Calculated properties

| compound | symmetry | case | functional | remark | result | expt. |
|---|---|---|---|---|---|---|
| Ca1 Sb2 Zn2 | P-3m1 | gallium-for-zinc substitution, substituted fraction x = 1/12 | DFT (PBEsol) | - | density of states within about 0.4 eV of the Fermi level 0.134 states/eV per atom | - |
| ordered Si0.5Ge0.25Sn0.25 | R3m | (11-20)-oriented surface, 4.1 Å thick hydrogen-passivated film | DFT (PBEsol) | - | distance between the film's outermost nuclei other than H 2.107 Å; shortest distance between two atoms other than H 2.338 Å | - |
| tetragonal SiS2 | I-42d | (110)-oriented surface, 5.7 Å thick film | DFT (LDA) | - | mean distance to the nearest neighbour 2.038 Å; distance between the film's outermost nuclei 5.102 Å; shortest distance between two atoms 1.941 Å | - |
| rutile TiO2 | P42/mnm | (100)-oriented surface, 9.2 Å thick film | revPBE | - | ionization potential 7.53 eV | TiO2 (P42/mnm): ionisation energy = 8 eV ((110) face) |
| ordered Ta2Se0.5S0.5 | P4mm | (110)-oriented surface, 4.7 Å thick film | DFT (PBEsol) | - | mean distance to the nearest neighbour 2.566 Å; distance between the film's outermost nuclei 3.301 Å; shortest distance between two atoms 2.464 Å | - |
| ordered Ta0.5Nb0.5P2 | Cm | (010)-oriented surface, 4.9 Å thick film | DFT (PBE) | - | mean distance to the nearest neighbour 2.387 Å; distance between the film's outermost nuclei 3.737 Å; shortest distance between two atoms 2.213 Å | - |
| Ge1 O8 Ti3 | Cm | neutral oxygen monovacancy (site 6 of 8), 36-atom simulation cell | DFT (r2SCAN) | - | mean outward shift of the defect site's first shell of neighbours 0.219 Å; largest shift of a host atom 0.256 Å | - |
| CdSb-type ZnSb | - | (010)-oriented surface, 3.8 Å thick film | PET-OMAD-S (machine-learned potential) | - | surface energy 0.40 J/m² | - |
| theta-Al2O3 | C2/m | (100) surface, 5.8 Å film | HSEsol | - | ionization potential 8.32 eV | - |
| Hf2CSn MAX phase | P63/mmc | - | SCAN | - | density of states within about 0.4 eV of the Fermi level 0.337 states/eV per atom | - |
| F12 Sn1 Ti1 Tl4 | P-3m1 | lead-for-thallium substitution (site 2 of 2), substituted fraction x = 1/8 | DFT (LDA) | - | net spin moment of the cell 1 μB; largest spin moment on one atom 0.133 μB | - |
| ordered Ta0.5Nb0.5P | Pc | - | MACE-MPA-0+D3(BJ) (machine-learned potential) | - | formation energy -1.02 eV per atom | - |
| ordered NiGe0.5Si0.5 | P21 | - | PET-OMat-S (machine-learned potential) | - | lowest optical phonon at the zone centre (negative if imaginary) 87.57 cm⁻¹ | - |
| Hf5ZrN8 | R-3m | - | PET-OMat-S (machine-learned potential) | - | transverse speed of sound in a polycrystal 2.845 km/s; elastic Debye temperature 400.4 K | - |
| Br3 Cs1 Pb1 | Pnma | (010)-oriented surface, 9.0 Å thick film | PBE+D3(BJ) | - | electron affinity 2.64 eV | - |
| ordered Mg0.5Cd0.5Se | P3m1 | (11-20)-oriented surface, 4.3 Å thick film | HSE06@PBE | - | theoretical band gap 3.42 eV | - |
| GeSiO4 | Pmn21 | (100) surface, 4.2 Å film | DFT (PBEsol) | - | electron affinity 6.81 eV | - |
| Co1 Pd1 | P-6m2 | (11-20)-oriented surface, 6.6 Å thick film | MACE-MPA-0 (machine-learned potential) | - | surface energy 1.62 J/m² | - |
| hexagonal La2O2S | - | (11-20)-oriented surface, 6.1 Å thick film | PBE+D3 | - | electron affinity 1.68 eV | - |
| F1 Hf1 N1 | P-1 | - | DFT (PBE) | without LO-TO splitting | highest zone-center phonon frequency 849 cm⁻¹ | - |
| Ga3 Se1 Te2 | Cm | - | PBE+D3(BJ) | - | mean electron effective mass 0.21 electron masses | - |
| Al1 O3 Y1 | R-3c | (11-20)-oriented surface, 10.5 Å thick film | DFT (PBEsol) | - | ionization potential 6.58 eV | - |
| F2 H2 K2 Mg1 | I4/mmm | (001)-oriented surface, 6.6 Å thick film | DFT (PBE) | doubtful: it includes the strain energy of another functional's geometry | surface energy 0.12 J/m² | - |
| Al1 Ga2 In1 Sb4 | R3m | (11-20)-oriented surface, 11.0 Å thick film | hybrid DFT (HSE06) | - | theoretical band gap 1.08 eV | - |
| Li1 Pd2 Sn1 | Fm-3m | neutral palladium monovacancy, 32-atom simulation cell | DFT (PBEsol) | - | density of states within about 0.4 eV of the Fermi level 0.379 states/eV per atom | - |
| Bi2 Br1 Cl2 I3 | - | 2D slab | DFT (PBEsol) | - | mean distance to the nearest neighbour 2.865 Å; height between the outermost atoms 3.734 Å; lattice constant a 7.169 Å; lattice constant b 7.379 Å; mean distance from I to its 2 nearest neighbours 3.060 Å; mean distance from Cl to its 2 nearest neighbours 2.739 Å | - |
| NbRu2Al | Fm-3m | (110) surface, 6.4 Å film | DFT (LDA) | - | mean distance to the nearest neighbour 2.572 Å; distance between the film's outermost nuclei 4.548 Å; shortest distance between two atoms 2.528 Å | - |
| Al2 C3 Ti5 | R-3m | - | DFT (r2SCAN) | - | density of states within about 0.4 eV of the Fermi level 0.305 states/eV per atom | - |
| As2 Ga7 P4 Sb1 | P1 | neutral gallium monovacancy (next to 1 As, 1 P and 2 Sb), 28-site supercell, all Δμ = 0 relative to the elemental phases | PET-OMAD-S (machine-learned potential) | - | formation energy 2.21 eV | - |
| Au1 In1 O2 | R-3m | nitrogen-for-oxygen substitution, 12.5% N substitution | DFT (r2SCAN) | - | density of states within about 0.4 eV of the Fermi level 0.354 states/eV per atom | - |
| Bi2 S3 Sb2 Se3 | Cm | - | PET-OMAD-S+D3(BJ) (machine-learned potential) | - | volume 23.6 Å³ per atom | - |
| Au5Sn | R32 | In substituting for Sn, 1 in 4 | DFT (PBEsol) | doubtful | substitution energy -0.10 eV | - |